Computed values

According to RPBE//rev-vdW-DF2, the reaction NH3* + F* → NH2* + HF* on the W(110) surface (remark: a lower minimum lies just before the saddle) has a reaction barrier referenced to the separately adsorbed reactants of 1.12 eV. At the HSE06 on r2SCAN geometries level, an O atom (bonded to 1 In and 2 Ga; 3.21 Å from the defect) at an O vacancy (charge 0; the missing O was bonded to 2 In and 1 Ga; nearest metals Ga at 1.6 Å, In at 1.9 Å, In at 2.4 Å, Ga at 3.0 Å and Ga at 3.4 Å) in amorphous In-Ga-O with In:Ga = 1:2 (remark: such values missed their lab check; a learned potential made the glass) shows a C_Q (e²qQ/h) of ¹⁷O of 6.04 MHz. According to ωB97M(2)//PBE0-D3(BJ), the gas-phase reaction SiMe3Cl + H2O → SiMe3(OH) + HCl has an enthalpy of reaction at 298 K of 10.5 kJ/mol. At the DFT-r2SCAN level, wurtzite-structure AlN with 16.7% of its cation sites occupied by Lu ((0001) monodomain film, in-plane biaxial strain +2%, a single quasi-random Al40Lu8N48 configuration) (remark: not checked against measurements) shows an e33 of 2.27 C m⁻², an e31 of -0.59 C m⁻², an e15 of -0.16 C m⁻² and a piezoelectric stress constant e31,f of a clamped thin film of -1.63 C m⁻². According to PBE0-D3(BJ)/SMD//B3LYP-D4 with no outer waters, the aqueous equilibrium [Co(H2O2)(O2)(H2O)4]⁺ + HO2⁻ ⇌ [Co(HO2)(H2O2)(O2)(H2O)3] + H2O (ligand, in any protonation state: peroxide) (remark: the same calculation in ωB97M-V/SMD missed its lab check; the method's mean absolute error on like measurements is 8.8 log units; a ligand is largely a radical, so the oxidation state is only formal) has a log10 of the complex formation constant at 25 °C of 11.1. According to r2SCAN+rVV10, the polar Pca2₁ phase of ZrO2 with 9.38 cat.% Mn and compensating vacancies on 4.69% of O sites (zero stress, single Zr29Mn3O61 SQS, homogeneous polarization switching via Pbcm, O ions crossing the cation planes) (remark: a more distorted form of the stress-free polar phase is lower) has a V‡ per cation site of 33.17 Å3 and a calculated bandgap energy (at the transition state) of 1.5 eV. At the r2SCAN+rVV10 level, the P21/c monoclinic phase of ZrO2 with N dopants at 3.12% of anion sites and charge-neutralizing O vacancies at 1.56% of sites (in its most stable orientation for a coherent match to the (111) plane of the polar polymorph under 0% biaxial strain, Zr32O61N2 supercell) (remark: the monoclinic phase is strongly distorted) shows a volume per cation of 35.58 Å3 and an average biaxial film stress σf (compressive negative) of 3.3 GPa. At the optB88-vdW//rev-vdW-DF2 level, SiCl2I2 adsorbed on the (110) facet of tetragonal-phase MoSi2 terminated by molybdenum and silicon (remark: the same calculation in rev-vdW-DF2 missed its lab check on binding energies) shows an adsorption Gibbs free energy ΔG_ads(T, p) at T = 200 °C and p = 10 Pa, harmonic approximation of -1.44 eV, an adsorption Gibbs free energy ΔG_ads(T, p) at T = 300 °C and p = 10 Pa, harmonic approximation of -1.17 eV and an adsorption Gibbs free energy ΔG_ads(T, p) at T = 400 °C and p = 10 Pa, harmonic approximation of -0.91 eV. According to rev-vdW-DF2, CH3O_ads → CH3_ads + O_ads on silicon-terminated NbSi2(10-12) (remark: this method missed its lab check; a structure isn't fully relaxed; the surface itself rearranges) has a reaction barrier measured from the adsorbed reactant of 1.38 eV. According to HSE06 on r2SCAN+rVV10 geometries, 4H hexagonal NdGaO3 (stress-free, space group P31c) (remark: not checked against measurements; the 4H hexagonal cell's phonons weren't tested; 4f levels left out) has a calculated bandgap energy of 5.8 eV. According to BEEF-vdW on rescaled rev-vdW-DF2 geometries, I_Ta in TaSi2(10-12) (Si-terminated, site depth 4.2 Å) (remark: the same calculation in rev-vdW-DF2 missed its lab check on pure metals; metastable, as a structure with a displaced host atom lies lower) has an energy to replace one tantalum atom with iodine, referred to gaseous HI less half a molecule of H2 and to solid tantalum of 6.95 eV. At the B3LYP-D4/C-PCM with 12 explicit outer waters level, [In(SO3)(H2O)5]⁺ in aqueous solution (pentagonal bipyramidal, singlet, ligand bound by 2 O; ligand, in any protonation state: sulfite) shows an average distance from indium to the oxygen donor atoms of the ligand of 2.355 Å, a mean indium–oxygen distance for inner-sphere water ligands of 2.237 Å, a number of hydrogen bonds donated to outer-sphere water molecules of 8 and a H-bond count with outer waters (solute as acceptor) of 5. According to HSE06 on r2SCAN+rVV10 geometries, LaAlO3 (Imma, #74) (remark: its symmetry isn't settled) has a calculated bandgap energy of 5.2 eV. Experiment gives LaAlO3 (R-3c) a band gap of 5.6 eV (single crystal, optical measurement). According to DD-r2SCAN, the germanium self-interstitial (Ge_{i}) in zinc-blende Si0.5Ge0.5 (F-43m, #216) (ordered alloy, total magnetic moment 1 μB for q = +1 and 0 μB for q = 0, metastable configuration for q = +1) (remark: one charge is never the lowest (negative U); the same atoms are lower as another defect; one vibration describes it poorly; such barriers missed their lab check, and real ones can be far lower) has an electron capture barrier from Marcus theory (initial charge state +1) of 0.23 eV, a classical barrier for hole capture at charge state 0 (configuration-coordinate diagram) of 0.03 eV and a Marcus barrier for valence-band hole capture by the 0 charge state of 0.03 eV. At the rev-vdW-DF2 level, CH3CCH2(ads) → CH2CCH2(ads) + H(ads) on Al-terminated θ-phase CuAl2(001) (remark: not checked against measurements) shows a ΔE_rxn (species adsorbed separately) of 0.50 eV. At the r2SCAN-D4//ωB97X-D3(BJ) level, the gas-phase dissociation SiHEt2 → SiEt2 + H (remark: not checked against measurements) shows a bond dissociation energy at 0 K of 3.03 eV. At the DFT-PBEsol level, the C54 TiSi2(001) / 11.9 C atoms per nm² / C54 TiSi2(001) junction (listed from the bottom up, close-packed rows parallel, with a the shortest axis and c the longest) (remark: the same calculation in r2SCAN missed its lab check; an idealized interface; the parted faces rebuild; a lower structure may exist) shows a lowest work of separation over all cuts of 3.07 J/m². According to HSE06 on r2SCAN geometries, a Zn atom (bonded to 4 O at 1.97 to 2.09 Å) in amorphous indium gallium zinc oxide with an atomic ratio of In:Ga:Zn = 1:1:4 (quenched structure 1, no defects) (remark: such values missed their lab check; a learned potential made the glass; the sign means little, as η is near 1) has a C_Q(⁶⁷Zn) of -11.0 MHz. According to harmonic transition-state theory on rev-vdW-DF2, MoI2* → MoI* + I* on Mo(110) precovered with 10.7 N/nm² (simulation cell of 1.12 nm² in the surface plane) (remark: this method missed its lab check on clean surfaces' barriers; the surface itself rearranges; the layer has a lower arrangement that the search missed; the barrier may be too high, as the path starts above the reactants' lowest state; the layer rearranges into a higher form than its reference, and a lower one may exist) has a log10 of the forward rate constant in s⁻¹ at 200 °C of -3.0, a log10 of the forward rate constant in s⁻¹ at 300 °C of -0.3 and a log10 of the forward rate constant in s⁻¹ at 400 °C of 1.5. At the LDA on r2SCAN+rVV10 geometries level, a free-standing (101) film of 4 cation layers cut from polar orthorhombic (Pca21) HfO2 (polar axis c, with 1 × (OH⁻ added on the positive face and H⁺ added on the negative face) per 36 Å² cell) (remark: not checked against measurements; sensitive to the arrangement of H) shows a vacuum level on the side the polarization points toward minus that on the opposite side of -0.15 eV. At the PBEsol ΔSCF on r2SCAN+rVV10 geometries level, an F atom (bonded to Hf, and to Ru of the surface; one of 3 alike) of intact adsorbed HfF4 on bare Ru(0001) (coverage 0.99 per nm²) (remark: not checked against measurements) shows a F 1s binding energy shift relative to F bonded to Hf in gas-phase HfF4 (work function of the adsorbate-free surface added) of -3.39 eV. According to r2SCAN+rVV10, one Au atom adsorbed on O-covered TiN(111) (1 ML O at the positions of the next N plane) (remark: the adatom is metastable, as it's lower once it enters or rearranges the surface; an idealized termination) has a d_min(adatom–O) at the lowest-energy adsorption site of 2.11 Å, a height h at the preferred adsorption site, above the top atom of the clean surface of 2.17 Å, a Bader charge q in the most favorable site of 0.23 e and an adatom local spin magnetic moment, magnitude, by Hirshfeld analysis at the energetically most favorable site of 0.44 μB. According to DFT-r2SCAN, SiGe (F-43m) with C on 3.7% of the Si sites (8.7×10²⁰ cm⁻³) (ordered alloy, periodic array of neutral dopants, at the undoped r2SCAN lattice, no spin-orbit coupling) (remark: not checked against measurements; other states lie between the host-like edges) has a calculated eigenvalue gap between occupied and empty bands of the doped system on the k-mesh used of 0.207 eV. According to PBE0-D3(BJ)//ωB97X-D3(BJ), the gas-phase reaction MoOCl4 + SiH(OSiH3)3 → MoO(Si(OSiH3)3)Cl3 + HCl (second reactant: a molecular model of a hydride; surface modeled: silica) (remark: not checked against measurements; a species has a lower, rearranged form) has a ΔH_rxn at 298 K of 21.0 kJ/mol.